Computed values

DFT-PBEsol run on HfWS₂Se₂, two-dimensional (2D) nanosheet finished: formation energy = -0.90 eV atom⁻¹
DFT-r2SCAN run on AlNi in R3̄m, (0001) biaxial strain, ε = +4.5% finished: volume = 13.0 Å³ per atom [experiment: unstrained AlNi (Pm-3m): volume = 11.96 Å³/atom (diffraction)]
PBE+rVV10L run on Sn2GeSi5 in Cm (remark: doubtful: it includes the strain energy of another functional's geometry) finished: formation energy = 0.13 eV atom⁻¹
DFT-r2SCAN run on WPt in Pmma, (100) biaxial strain, ε = -3% finished: DOS within ~0.2 eV of EF = 0.574 states/eV per atom, mean Fermi speed = 4.534 10⁵ m/s, strain energy per atom = 63.69 meV/atom, average in-plane stress (tensile positive) = -23.98 GPa
DFT (LDA) run on Cs₃TaO₈ in I4̄2m, (110) biaxial strain, ε = -1.5% finished: strain energy per atom = 1.756 meV/atom, average in-plane stress (tensile positive) = -0.888 GPa
DFT-r2SCAN run on W₂SSe₃, two-dimensional (2D) nanosheet, +0.8% in-plane uniaxial strain perpendicular to the shortest lattice vector finished: lattice constant a = 3.277 Å, unit cell dimension b = 5.726 Å, average nearest-neighbour interatomic distance = 2.474 Å, z_max − z_min of the atomic positions = 3.371 Å, d_min(Se–first shell) = 2.529 Å, maximum distance from Se to its first-shell neighbors = 2.552 Å
vdW-DF-cx run on VPt₂S₆, two-dimensional (2D) nanosheet, using the VPt₂Se₆ cell parameters finished: vacuum work function = 6.04 eV
DFT-PBE run on wurtzite ZnO, +1% [0001] uniaxial strain, lateral dimensions fixed finished: lowest q = 0 optical phonon frequency ν_opt (minus sign if imaginary) = 92.18 1/cm
DFT-r2SCAN run on Cr₇CdO₁₂ in Im3̄ finished: calculated band gap on the k-point mesh, which may exceed the true gap (0 if below 0.1 eV) = 0.00 eV
r²SCAN+rVV10 run on hcp Pd in P63/mmc (remark: doubtful) finished: electronic density of states at the Fermi level N(EF) = 2.233 states/eV per atom
PET-OMat-S (machine-learned potential) run on ScV₂N₂Br in P6̄m2 finished: volume = 13.3 Å³ per atom
DFT-PBEsol run on WRuN in P4/nmm, under uniaxial strain of -1.2% in the [100] direction finished: volume = 11.3 Å³ per atom
DFT-PBE run on AlB₃N₄ in Pmm2 (remark: doubtful: it includes the strain energy of another functional's geometry) finished: formation energy = -0.99 eV atom⁻¹
r²SCAN0 run on HgZnSe₂ in P3m1, pressure: 0.5 GPa finished: calculated Eg^dir = 1.200 eV
DFT-PBE run on TiPdNi2Si4 in Pm finished: calculated Eg = 0.00 eV
PET-OMAD-S (machine-learned potential) run on Sc₂V₂PtCu in P4/mmm finished: volume = 15.9 Å³ per atom
rev-vdW-DF2 run on WMoTe₄ in P6̄m2, (0001) biaxial strain, ε = -1.5% finished: lattice constant a = 3.482 Å, lattice parameter c = 14.20 Å, density = 8.801 g cm⁻³, average nearest-neighbour interatomic distance = 2.725 Å, d_min(W–first shell) = 2.729 Å, maximum distance from W to its first-shell neighbors = 2.729 Å
SevenNet-0 (machine-learned potential) run on PtNiSi in F4̄3m, (110) biaxial strain, ε = -1.5% finished: volume = 14.1 Å³ per atom
DFT-PBE run on zinc-blende AlSb finished: νH = 0.255, empirical Vickers hardness estimate = 4.388 GPa, longitudinal sound speed in the polycrystalline material = 4.640 km/s, speed of sound (shear waves, polycrystal) = 2.661 km/s, Debye temperature derived from elastic moduli = 282.9 K [experiment: Poisson's ratio = 0.26 (polycrystal, 298 K), Knoop hardness = 4 GPa, longitudinal speed of sound = 4.91 km/s, transverse speed of sound = 2.84 km/s, Debye temperature = 295 K (sphalerite, 300 K)]
DFT (LDA) run on SnPbSeTe, two-dimensional (2D) nanosheet (remark: doubtful) finished: ionization energy = 4.17 eV
DFT-PBEsol run on LaY₃N₄ in Cmmm, (001) biaxial strain, ε = +1% (remark: doubtful: the gap is so narrow that the bands may be crossed or inverted) finished: calculated Eg^dir = 0.112 eV
AM05 run on SrSiSb in R3 finished: DOS within ~0.4 eV of EF = 0.441 states/eV per atom
DFT-PBE run on Mo in Im3̄m, (001) biaxial strain, ε = +2.4% finished: volume = 16.3 Å³ per atom [experiment: unstrained Mo (Im-3m): volume = 15.59 Å³/atom (diffraction)]
DFT-PBE run on Hf₂ZrC₂N in I4mm finished: ρλ product along [001] = 14.64 10⁻¹⁶ Ω m²
PET-OMAD-S (machine-learned potential) run on HfAgSn in P6̄2m finished: formation energy = -0.18 eV atom⁻¹
CHGNet 0.3.0 (machine-learned potential) run on Y₂O₃ in P4̄2₁c, (110) biaxial strain, ε = +0.8% finished: strain energy per atom = 0.897 meV/atom, average in-plane stress (tensile positive) = 0.946 GPa
PET-MAD-S 1.6 (machine-learned potential) run on TaNbO₅ in Pm, (001) biaxial strain, ε = -1% finished: volume = 13.6 Å³ per atom
DFT-PBEsol run on LuAuGe in P6₃mc, +1% [0001] uniaxial strain, lateral dimensions fixed (remark: doubtful) finished: DOS within ~0.2 eV of EF = 0.155 states/eV per atom
r²SCAN+D3(BJ) run on Sb2SSeI2, sheet, +1.5% biaxial strain in its plane (remark: doubtful) finished: directional harmonic mean hole mass ⟨1/mh*⟩⁻¹ = 2.968 m_0
DFT-PBE run on CaTiO3 in Pm-3m, on the lattice of PbTiO3 finished: me* = 0.57 m_0
HSE06@PBE run on In₂Ge₂O₇ in Fd3̄m, pressure: 6 GPa finished: calculated Eg^dir = 3.319 eV [experiment: In2Ge2O7 (C2/m) at ambient pressure: band gap = 4.43 eV]
DFT-PBEsol run on Pb3Sn2S2Se3 in R3m, -1.5% biaxial strain in the (001) plane finished: strain energy per atom = 2.838 meV/atom, average in-plane stress (tensile positive) = -1.164 GPa